Simulation summary

MS0 run on Mg2Cd2Se3Te in Cm (remark: doubtful: the gap is so narrow that the bands may be crossed or inverted) finished: computed smallest direct gap = 0.298 eV
MACE-MPA-0 (machine-learned potential) run on LiZn2ScSe4 in I-42m finished: energy of formation = -1.05 eV per atom
r2SCAN+rVV10+SOC run on Au2AsPSe8 in P1 finished: hole mass (harmonic mean over directions) = 1.917 m_e
HSE12 run on double perovskite Cs2NaYI6 in Fm-3m finished: computed band gap = 4.56 eV [expt.: Cs2NaYI6 (P21/c): optical gap = 3.65 eV (powder, diffuse reflectance)]
GGA-PBEsol run on LaSc2Al3 in P4/mmm finished: energy of formation = -0.42 eV per atom
rigid-ion Morse (force field) run on nickel orthosilicate spinel, -0.8% biaxial strain in the (110) plane finished: energy relative to the unstrained cell = 1.488 meV/atom, mean in-plane stress, positive in tension = -3.182 GPa
GGA-PBEsol run on WNbSiN in Pmm2 (remark: without LO-TO splitting) finished: top optical phonon = 550 cm⁻¹
MS-PBEl run on BaCu4As2 in Cmmm, +2.4% biaxial strain in the (100) plane finished: density of states within about 0.2 eV of the Fermi level = 0.354 states/eV per atom